According to PBEsol, IrRuGeSi in P4mm, no. 99 has a density of electronic states g(E) within roughly 0.2 eV on either side of the Fermi level of 0.467 states/eV per atom, a ħω_p (directional average) of 5.833 eV, a basal-plane Drude plasma energy ħω_p of 6.069 eV, a c-axis Drude plasma frequency of 5.332 eV, a directionally averaged resistivity–mean free path product of 10.23 10⁻¹⁶ Ω m² and a ρ0λ within the basal plane of 10.33 10⁻¹⁶ Ω m².

At the LDA level, PbB₂GeO₆ in R3̄, no. 148 (under biaxial strain of -1.5% in the (0001) plane) shows a calculated band gap of 3.76 eV.

According to GFN1-xTB (tight binding), ordered AlP₀.₈As₀.₂ in I4̄, no. 82 has a cell volume per atom of 21.4 Å³/atom.

At the PBEsol level, CrIr₃ intermetallic in Pm3̄m, no. 221 shows a cell volume per atom of 13.5 Å³/atom.

According to PET-OMAD-S (machine-learned potential), SnSi₂CGe₂ in Imm2, no. 44 (uniaxial strain ε = +2.4% along [010]) has a strain energy of 4.796 meV per atom and a uniaxial stress (tension positive) of 3.389 GPa.

At the PBEsol level, Zn₃PBi in Pmmm, no. 47 (at 16 gigapascals) shows a density of electronic states g(E) within roughly 0.4 eV on either side of the Fermi level of 0.225 states/eV per atom.

At the PBEsol level, FeCoPtNi intermetallic in Pmmm, no. 47 (uniaxial strain ε = -2% along [010]) shows a lattice parameter along the a axis of 3.617 angstrom, a lattice constant b of 3.534 angstrom, a lattice constant c of 3.710 angstrom, a density ρ of 12.90 g cm⁻³, an average nearest-neighbor distance of 2.528 angstrom and a shortest Co–X distance (X in the first shell) of 2.528 angstrom.

At the PET-OMAD-S+D3(BJ) (machine-learned potential) level, ordered In₀.₅Ga₀.₅S in P6̄m2, no. 187 (uniaxial strain ε = -0.75% along [11̄00]) shows a cell volume per atom of 22.3 Å³/atom.

According to PBEsol, ordered Zr₀.₅Hf₀.₅O₂ in I4₁/a, no. 88 has a cell volume per atom of 10.9 Å³/atom.

At the GW (G0W0 from PBE) level, ordered Sc₀.₅In₀.₅N in P4/mmm, no. 123 (uniaxial strain ε = +1% along [001]) shows a calculated band gap of 1.34 eV.

According to rev-vdW-DF2, BP in P6₃/mmc, no. 194 has a cell volume per atom of 15.8 Å³/atom. In the lab, BP (F-43m) shows a volume of 11.77 Å³/atom (diffraction).

According to HSE06, beta-tridymite SiO2 in P63/mmc (-3% uniaxial strain along [1-100]) has a calculated minimum direct band gap of 7.068 eV. Experimentally, unstrained SiO2 (P42/mnm) has an optical gap of 8.75 eV (single crystal, 290 K, optical absorption threshold).